First-principles data

With GGA-PBE, we obtain for Fe (elemental iron) (I4/mmm, #139) (ε_biax = +2% in the (001) plane) a volume of 11.0 Å³ per atom. Measurements on unstrained Fe (Im-3m) find a volume of 11.77 Å³/atom (300 K, diffraction).
With PBE+D3(BJ), we obtain for ordered MoS1.5Se0.5 (Pmm2, #25) a volume of 17.9 Å³ per atom.
With GGA-PBEsol, we obtain for Zn2SrGe2 (I4/mmm, #139) a volume of 19.7 Å³ per atom.
Calculations on ordered PtSi0.25Ge0.75 (Pm, #6) (ε_biax = +1% in the (100) plane) with GGA-PBEsol yield a volume of 16.0 Å³ per atom.
Calculations on CrNbGe (P-62m, #189) (+3% uniaxial deformation along [0001]) with GGA-PBEsol yield a volume of 14.4 Å³ per atom.
With GGA-PBE, we obtain for Nb3W3Al2 (Pmm2) a volume of 16.5 Å³ per atom.
With GGA-PBE, we obtain for ordered BaHf0.5Zr0.5O3 (P4/mmm, #123) (+1.5% uniaxial deformation along [100]) a volume of 15.1 Å³ per atom.
Calculations on C16 RhZr2 (ε_biax = -2.25% in the (001) plane) with r²SCAN yield a volume of 19.4 Å³ per atom.
Calculations on ordered ScTa0.5Nb0.5O4 (I-4, #82) (ε_biax = -2% in the (001) plane) with MACE-MPA-0+D3(BJ) (machine-learned potential) yield a volume of 10.7 Å³ per atom.
Calculations on Ag6SnSb (Pmm2) with SevenNet-l3i5 (machine-learned potential) yield a volume of 19.8 Å³ per atom.
With GFN1-xTB (tight binding), we obtain for In6GaP7 (R3m, #160) a volume of 25.9 Å³ per atom.
Calculations on Sn4ZrS2Se8 (P-3m1) (at 6 GPa) with PET-MAD-S 1.6+D3(BJ) (machine-learned potential) yield a volume of 22.4 Å³ per atom.
With r²SCAN, we obtain for InAl2AsBi2 (Cm) a volume of 30.5 Å³ per atom.
Calculations on Ga2Al2PAs3 (Cm) with GGA-PBEsol yield a volume of 22.1 Å³ per atom.
With LDA, we obtain for cubic perovskite strontium ferrate(IV) a volume of 10.5 Å³ per atom.
With GGA-PBEsol, we obtain for LaAgO2 (R-3m) (-1% uniaxial strain along [0001]) a volume of 18.8 Å³ per atom.